DFT results

## Pb3HfZrTiO9 [P3m1], +2% (0001) biaxial strain
GLLB-SC results
computed E_gap: 4.61 eV

## BaPbTi2O6 [P4/mmm]
PBEsol+U results
computed E_gap: 2.16 eV

## BaSrZrTiO6 [F-43m]
optB88-vdW results
computed E_gap: 2.40 eV

## GeTe, sheet
HSE06@PBE results
computed E_gap: 0.87 eV

## AgCu2In [F-43m], at p = 6 GPa
WC results
computed E_gap: 0.00 eV

## Cs3LuBr6 [Fm-3m]
PBE0@PBE results
computed E_gap: 5.97 eV

## In3AlN4 [P3m1]
HSEsol results
computed E_gap: 1.12 eV

## rock-salt InSb [Fm-3m], -0.5% uniaxial strain along [111]
PBEsol results
computed E_gap: 0.00 eV
observed: unstrained InSb (zinc blende, F-43m): band gap = 0.17 eV (300 K, FTIR transmittance)